* Ag₂MnSeO₆ [R3], ↑↑↓ spin order: r2SCAN largest on-site spin moment 2.756 μ_B, relative total energy (ferromagnetic start = 0) 0.662 meV per Mn atom
* Ti₃Pd₂PtIn₃ [P-62m], under uniaxial strain of +3.6% in the [0001] direction, other dimensions fixed: HISS calculated bandgap 0.00 eV
* HfSnS2Te2 [Imma]: r2SCAN longest Te bond length in the first coordination shell 2.911 Å
* In₂YAl₂N₅ [I-4m2]: PET-OMAD-S (machine-learned potential) bulk elastic modulus 149 GPa
* CoNi₃ [P4/nmm]: PET-OMat-S (machine-learned potential) frequency of the lowest Γ-point optical mode (negative values denote imaginary frequencies) 85.09 cm^-1
* ScNi₂TaO₆ [R3]: PBEsol+SOC magnetization M 0.00 μB/atom
* EuNi₂In₂ [C2/m]: PET-OMat-S (machine-learned potential) bulk elastic modulus 62 GPa
* Pb₃ZrTiSnO₉ [Cm], (010) plane strained biaxially by -1.5%: PET-OMAD-S (machine-learned potential) elastic strain energy 3.912 meV per atom, mean in-plane stress σ_∥ (positive = tensile) -3.186 GPa
* AlB2-type TiB2 [P6/mmm]: r2SCAN bulk elastic modulus 261 GPa; vs measured: bulk modulus 251 GPa (298 K, adiabatic)
* C₆H₁₄N₂ [P2₁/c]: r2SCAN+D3(BJ)-ATM average volume per atom 7.6 Å^3/atom; vs measured: volume 8.18 Å³/atom (220 K, diffraction)
* Co₄Pd₃Ni₂ [C2/m]: HSE06 (remark: doubtful: it includes the strain energy of another functional's geometry) heat of formation -0.15 eV/atom
* AgRbK₂Cl₄ [P2/m]: PBEsol (remark: doubtful) directional harmonic mean hole mass ⟨1/m_h*⟩⁻¹ 2.306 m0
* Sc₄NO₃ [Pm-3m]: r2SCAN average volume per atom 11.0 Å^3/atom
* Ni₂Co₃RuSi₄ [Fmm2]: SevenNet-0 (machine-learned potential) average volume per atom 12.2 Å^3/atom
* NaBi₂NbSe₆ [C2/m]: PBEsol (remark: doubtful: the gap is so narrow that the bands may be crossed or inverted) calculated direct band gap 0.034 eV
* ScAg₂O₄ [I4₁/a], +0.75% uniaxial strain parallel to [001]: r2SCAN mean strain normal to the load axis -0.228 %